formula  space group  system  theory  remark  result  expt.
ZrHf₅O₂  C2  -  SevenNet-0 (machine-learned potential)  -  V/N 17.4 Å^3/atom  -
Sc4AuAg2Cd  R-3m  +2% uniaxial strain along [0001]  SG4  -  N(E) within ~0.2 eV of EF 0.887 states/eV per atom  -
InZn₂La  Fm3̄m  -  r2SCAN  -  density 7.266 g/cm3; average nearest-neighbour interatomic distance 3.056 Å; unit-cell edge length a 7.057 Å; shortest distance between indium and a neighbouring atom 3.056 Å  -
C₆H₆BrN  P2₁/m  -  r2SCAN+D4  doubtful: it includes the strain energy of another functional's geometry  formation energy -0.08 eV per atom  -
MnFe₃  P2/m  -  BEEF-vdW  -  formation energy 0.06 eV per atom  -
Mg2In2Se3Te2  P-3m1  on the lattice of Mg2In2S3Te2  BEEF-vdW  -  calculated lowest direct band-gap energy E_dir 1.247 eV  -
Ga₄Ni₂LuDy  Amm2  -  HSE12  not the ground state  N(E) within ~0.2 eV of EF 0.293 states/eV per atom; spin polarization near EF -15.04 %; maximum spin magnetic moment on a single atom 5.082 μB  -
MgScZn  P4/nmm  -  HSE06  -  V/N 20.2 Å^3/atom  -
IrCaO₃  P6₃22  +1.5% biaxial strain in the (0001) plane, other dimensions held  HISS  -  N(E) within ~0.2 eV of EF 0.384 states/eV per atom; strain energy 4.479 meV per atom; direction-averaged in-plane stress σip (positive for tension) 3.402 GPa  -
TaYSr₂O₆  P2₁/c  -  HSE06  -  calculated lowest direct band-gap energy E_dir 5.479 eV  band gap = 4.7 eV (powder, diffuse reflectance)
Ga2Mg5Bi  I4/mmm  +1.6% biaxial strain in the (001) plane  LDA  -  N(E) within ~0.2 eV of EF 0.409 states/eV per atom  -
Ga₂Al₂Sb₃As  P3m1  -  SCAN  doubtful: it includes the strain energy of another functional's geometry  formation energy -0.23 eV per atom  -
AlCdF₅  Immm  on the lattice of CuAlF5  r2SCAN  -  median energy of optical transitions 17.50 eV  -
Al₄Cr  I4/m  -  PET-OMat-S (machine-learned potential)  -  V/N 14.6 Å^3/atom  -
Ni₂Ru₃Mo₅  Cm  at 10 GPa  r2SCAN  -  V/N 13.5 Å^3/atom  -
CoMo₅  C2/m  -  PBEsol  -  minimum optical phonon frequency ω_min at the Γ point (imaginary modes negative) 36.76 cm⁻¹  -